DFT results

| compound | space group | case | method | remark | result | measured |
|---|---|---|---|---|---|---|
| ordered Cs$_{0.75}$Na$_{0.25}$Te | Immm | under uniaxial strain of +0.8% in the [001] direction | B1WC | - | calculated min. direct gap 1.669 eV | - |
| Cd$_{2}$Mg$_{5}$S$_{4}$Se$_{3}$ | R3m | - | DFT-PBEsol | - | E$_{f}$ -1.1 eV atom⁻¹ | - |
| ordered Mg$_{0.4}$Cd$_{0.6}$S$_{0.6}$Se$_{0.4}$ | Imm2 | - | mBJ | - | direction-averaged hole mass m$_{h}$ (harmonic mean) 0.783 m_e | - |
| Fe$_{4}$Co$_{4}$N | I4/mmm | shear strain of +1.2% between the [110] and [001] directions | DFT (r2SCAN) | - | total magnetic moment per atom 2.0 μ_B/atom | - |
| Sr$_{2}$PtAl | R3m | +1.2% isotropic strain within the (0001) plane | mBEEF | - | electronic DOS in a window of about ±0.2 eV centered on the Fermi energy 0.810 states/eV per atom; mean Fermi speed 4.384 10⁵ m/s; strain energy 2.123 meV per atom; average in-plane normal stress (+ tensile, − compressive) 0.858 GPa | - |
| C$_{6}$H$_{8}$N$_{2}$O$_{2}$ | P2$_{1}$/c | -1.2% isotropic strain within the (001) plane | HSE06+D3(BJ) | - | average electron effective mass 2.51 m_e | - |
| ScInGa2Se6 | Imm2 | - | MACE-MPA-0 (machine-learned potential) | - | E$_{f}$ -0.7 eV atom⁻¹ | - |
| Rb$_{2}$CdPb | Cmcm | - | PBE0 | - | calculated min. direct gap 1.180 eV | - |
| Fe6GaTl | P4/mmm | +1.5% biaxial strain in the (001) plane, other dimensions held | DFT (LDA) | - | strain energy 6.649 meV per atom; average in-plane normal stress (+ tensile, − compressive) 5.796 GPa | - |
| InSbSe$_{2}$ | P4/mmm | - | GAM | doubtful: the cell is unstable against strain in DFT | Voigt–Reuss–Hill shear modulus 11.91 GPa; isotropic Young's modulus in the Voigt–Reuss–Hill (VRH) scheme 32.45 GPa; C$_{11}$ 48.83 GPa; C$_{12}$ 35.06 GPa; C$_{13}$ 33.41 GPa; C$_{33}$ 52.43 GPa | - |
| Ga$_{5}$Al$_{2}$P$_{3}$Sb$_{4}$ | R3m | +3% isotropic strain within the (0001) plane | DFT-PBEsol | - | V/N 26 Å3/atom | - |
| Hf4ZnGaN2 | P-6m2 | - | WC | doubtful: it includes the strain energy of another functional's geometry | E$_{f}$ -1.3 eV atom⁻¹ | - |
| Ru2CuAl6 | C2/c | -1% uniaxial strain along [010] | OFR2 | - | electronic DOS in a window of about ±0.4 eV centered on the Fermi energy 0.473 states/eV per atom | - |
| RbIn2GaI4 | P2/m | - | DFT (r2SCAN) | - | Voigt–Reuss–Hill shear modulus 6.02 GPa; isotropic Young's modulus in the Voigt–Reuss–Hill (VRH) scheme 15.91 GPa; polycrystalline Poisson's ratio ν (Hill average) 0.322; polycrystalline P-wave velocity 2.307 km/s; isotropic aggregate V$_{S}$ 1.183 km/s | - |
| C12H16Cl2AuN4O2 | P-1, #2 | - | DFT (r2SCAN) | doubtful: a missing or small moment may come from starting with too little spin, or none | electronic DOS in a window of about ±0.4 eV centered on the Fermi energy 0.074 states/eV per atom | - |
| Rb$_{2}$CsNbO$_{4}$ | I$\bar{4}$2m | shear strain of +1.5% between the [001] and [100] directions | GW (G₀W₀@HSE06) | - | calculated band gap E$_{g}$ 5.7 eV | - |
| ordered ScSi$_{0.25}$Ge$_{0.75}$ | Cm | - | DFT-PBEsol | - | elastic-constant Debye temperature T$_{D}$ 464.5 K | - |
| TaWMo2Se8 | Imm2 | - | vdW-DF-cx | doubtful: it includes the strain energy of another functional's geometry | E$_{f}$ -0.6 eV atom⁻¹ | - |
| ordered Mo$_{0.25}$W$_{0.75}$ | Cmcm | - | DFT (r2SCAN) | - | electronic DOS in a window of about ±0.2 eV centered on the Fermi energy 0.472 states/eV per atom | - |
| C$_{17}$H$_{22}$O$_{5}$S | P1 | at 3 gigapascals | HSE06+D3(BJ) | - | V/N 8 Å3/atom | C17H22O5S (P1) at ambient pressure: volume 9.11 Å³/atom (100 K, diffraction) |
| Mo6AlSi | P4/mmm | on the lattice of Fe6AlSi | hybrid DFT (HSE06) | doubtful: it relaxed to a cell whose proportions differ from the given one's by over 8% | calculated band gap E$_{g}$ 0.0 eV | - |
| MgIrLi2 | I4/mmm | - | DFT (r2SCAN) | - | a-axis lattice constant 3.827 Å; lattice constant c 7.929 Å; density 6.590 g/cc; mean nearest-neighbour distance 2.706 Å | - |
| LuNi$_{5}$ | P6/mmm | - | DFT-PBEsol | - | electronic DOS in a window of about ±0.2 eV centered on the Fermi energy 1.088 states/eV per atom; near-E$_{F}$ spin polarization -18.35 %; maximum spin magnetic moment on a single atom 0.321 μB | - |
| UPd2Sn2 | I4/mmm | - | MACE-MPA-0 (machine-learned potential) | doubtful: it relaxed to a cell whose proportions differ from the given one's by over 8% | maximum zone-centre vibrational frequency of the computational cell 187.7 1/cm | - |